Calculated properties

| crystal | space group | system | theory | remark | result | observed |
|---|---|---|---|---|---|---|
| BiPO4 | Cmcm | biaxial ε∥ = +0.75%, (010) plane | PBEsol | - | cell volume per atom 13.4 A^3/atom | unstrained BiPO4 (P21/m): volume = 13.44 Å³/atom (diffraction) |
| Sr2HfZrO6 | I4/m | -1.5% biaxial strain parallel to (001), zero out-of-plane strain | PBE | doubtful | orientationally averaged effective hole mass (harmonic average) 2.529 m_0 | - |